Simulation summary

compound  space group  case  functional  remark  formation enthalpy [eV per atom]  observed
IrCoCu2Al6  P-3m1  P-3m1 order with 33% unlike pairs  optB88-vdW  doubtful: it includes the strain energy of another functional's geometry  -0.50  -
ScNbMnFe  F-43m  -  PET-OMat-S (machine-learned potential)  -  -0.07  -
Mg6Se5S  P-62m  -  PBEsol  -  -1.29  -
Cu2Ga2Sr3O5Se2  I4/mmm  -  PBEsol  -  -1.89  -
Zn2BaAs2  P-3m1  -  HSE06  doubtful: it includes the strain energy of another functional's geometry  -0.79  -
AlAgSiTe4  I-4  -  WC  doubtful: it includes the strain energy of another functional's geometry  -0.18  -
SnTaHfS6  P3m1  -  LDA  doubtful: it includes the strain energy of another functional's geometry  -1.10  -
Ba2Pt3HgSn4  P-4m2  -  LDA  -  -0.79  -
CuPd  Pnma  -  mBEEF  doubtful: it includes the strain energy of another functional's geometry  -0.11  CuPd (Pm-3m): formation enthalpy = -25.3 kJ/mol
Sc4SbS3  Pmm2  -  MACE-MPA-0 (machine-learned potential)  -  -1.53  -
WFeSr2Se6  Fm-3m  -  PBEsol  -  -0.67  -
UAsTe  P4/nmm  -  PBEsol  -  -0.57  -
CoCuIn  I4mm  -  PBEsol  -  0.19  -
Al3Ru2La3  C2/m  -  r2SCAN+D3(BJ)  -  -0.46  -
Cu3Nb  Fm-3m  -  PET-OMAD-S (machine-learned potential)  -  0.09  -
RhCr  Pm-3m  -  RPA@PBEsol  doubtful: it includes the strain energy of another functional's geometry  0.00  -
NiSr2O4  Fd-3m  -  optB88-vdW  doubtful: it includes the strain energy of another functional's geometry  -1.92  -
CdPb3Te4  P-43m  -  LAK  doubtful: it includes the strain energy of another functional's geometry  -0.37  -
IrAg6  I4/mmm  -  HSE06  doubtful: it includes the strain energy of another functional's geometry  0.22  -
RhCs3O4  I4/mmm  -  HSE06  doubtful: it includes the strain energy of another functional's geometry  -1.02  -
Al4PdNi7  Pm  -  HSE06  -  -0.56  -
TiSr2O3F2  P4/nmm  -  HSE06  -  -3.54  -
Y2S2Te  I4/mmm  -  PBEsol  -  -1.64  -
Ca2Ni4AgSb3  P-4m2  -  HSE06  -  -0.50  -